We ran PET-OMat-S (machine-learned potential) on Ti2AgAl3 (P3m1) and found that its atomic volume is 17.0 Å^3/atom. When trigonal As2PS6 (P-31m, No. 162) is calculated with PBEsol+D3(BJ), the atomic volume is 18.3 Å^3/atom. We ran PBEsol on rhombohedral Ru2PtNi (R3m, No. 160) and found that its atomic volume is 13.2 Å^3/atom. When tetragonal BaSrO2 (P4/mmm, No. 123) is calculated with r²SCAN+rVV10, the atomic volume is 19.1 Å^3/atom. When SnSe (Fm-3m) is measured, the volume is 27.27 Å³/atom (diffraction). When SnSe (I4/mmm) is calculated with PET-OMat-S (machine-learned potential), the atomic volume is 29.7 Å^3/atom. We ran PBEsol on monoclinic Mg2Cd3Se4Te (Cm, No. 8) and found that its atomic volume is 28.8 Å^3/atom. When trigonal Rb2AgCoCl6 (P-3m1, No. 164) is calculated with r2SCAN, the atomic volume is 27.3 Å^3/atom. We ran r2SCAN on cubic Hf3AuN (Pm-3m, No. 221) and found that its atomic volume is 16.9 Å^3/atom.